Compound; Symmetry; Case; Method; Remark; Result; observed
HfZr₃CN₃; Amm2; -3.6% [001] uniaxial strain; DFT (PBE); -; volume 12.0 Å^3/atom; -
CdZn₅O₆; Cm; (100) in-plane biaxial strain of +1.6%; PET-MAD-S 1.6 (machine-learned potential); -; "strain energy Es 3.285 meV/atom; average in-plane normal stress (+ tensile, − compressive) 2.643 GPa"; -
PdNiGe₂; Pmc2₁; -; DFT (PBEsol); -; "lattice constant a 3.453 angstrom; unit-cell edge length b 6.009 angstrom; lattice parameter c 5.567 angstrom; mass density 8.924 g cm⁻³; average nearest-neighbour interatomic distance 2.392 angstrom; shortest Ge–neighbor distance in the first coordination shell 2.364 angstrom"; -
Mn₃PdN; P4̄m2; -; DFT (PBE); -; "D(E) averaged from about 0.4 eV below to about 0.4 eV above EF 0.697 states/eV per atom; largest atomic spin magnetic moment 3.110 μB"; -
CoNi₃Si₄; Pmc2₁; -; DFT (PBE); -; D(E) averaged from about 0.4 eV below to about 0.4 eV above EF 0.310 states/eV per atom; -
CoSO₄; Cmcm; (100) in-plane biaxial strain of +2.4%; DFT (PBE); -; volume 12.0 Å^3/atom; unstrained CoSO4 (Pnma): volume = 11.45 Å³/atom (diffraction)
NbZrC₂; R3̄m; at the lattice parameters of HfZrC₂; DFT (PBEsol); -; "D(E) averaged from about 0.2 eV below to about 0.2 eV above EF 0.341 states/eV per atom; average Fermi velocity 5.978 10⁵ m/s"; -
MoAl; Cmmm; +1.5% [100] uniaxial strain; DFT (PBEsol); -; volume 15.0 Å^3/atom; -
moncheite (PtTe₂); -; -; SCAN; -; D(E) averaged from about 0.2 eV below to about 0.2 eV above EF 0.393 states/eV per atom; -
ordered GaP₀.₅As₀.₅; P4̄m2; -; HSE06@PBE; -; calculated minimum direct band gap 1.968 eV; GaP0.5As0.5 (alloy, F-43m): smallest direct gap = 2.04 eV (polycrystal, 1e+17 carriers per cm³, 300 K, electroreflectance)
PbZnSe₂; R3m; at 1.5 gigapascals; DFT (PBEsol); -; volume 28.0 Å^3/atom; -
Fe₂CoPd₂Ni; Amm2; +3% [010] uniaxial strain; r2SCAN meta-GGA; -; "D(E) averaged from about 0.2 eV below to about 0.2 eV above EF 0.690 states/eV per atom; spin polarisation near the Fermi level -59.45 %; largest atomic spin magnetic moment 3.236 μB"; -
Sn₂BiTaO₆; Pmm2; -; vdW-DF-C09; -; calculated minimum direct band gap 1.668 eV; -
ordered InGa₀.₅Al₀.₅S₃; P6̄m2; at 2 gigapascals; DFT (PBE); -; calculated energy gap 0.33 eV; -
Ti₂NbVN₄; C2/m; (001) in-plane biaxial strain of +2.4%; GFN1-xTB (tight binding); -; "strain energy Es 13.87 meV/atom; average in-plane normal stress (+ tensile, − compressive) 9.859 GPa"; -
AuBi₃; P4/mmm; -; DFT (PBEsol); -; volume 30.1 Å^3/atom; -
AlNbO₄; P4̄m2; at 10 gigapascals; DFT (PBE); doubtful; reciprocal of the direction-averaged inverse hole effective mass 1.068 m0; -
NiSi; Pmmn; +1% [010] uniaxial strain; WC; -; calculated energy gap 0.00 eV; unstrained NiSi (Pnma): band gap = 0 eV (metallic, no gap)
LaTiAl2O6; I-42m; at 1.5 GPa; r2SCAN meta-GGA; -; "lattice constant a 5.167 angstrom; lattice parameter c 7.481 angstrom; mass density 5.600 g cm⁻³; average nearest-neighbour interatomic distance 1.969 angstrom; average of the 4 shortest interatomic distances from the Ti site 2.123 angstrom"; -
Al₂O₃; R3̄; (0001) in-plane biaxial strain of -3%; rigid-ion Morse (force field); -; volume 8.3 Å^3/atom; unstrained Al2O3 (R-3c): volume = 8.47 Å³/atom (diffraction)
fluorite-type Al₂Cu; Fm3̄m; -; DFT (PBE); -; volume 16.1 Å^3/atom; Al2Cu (I4/mcm): volume = 14.96 Å³/atom (diffraction)
Sr₂MoVO₆; Fmm2; -; PBE+U; -; E_form -2.77 eV per atom; -
ZrS2; -; sheet; HSE06@PBE; -; VBM depth below vacuum 7.01 eV; -
Ba₂TiPbO₆; Amm2; +6.75% [001]/[010] shear strain; DFT (PBEsol); -; "strain energy Es 10.96 meV/atom; shear stress 3.203 GPa"; -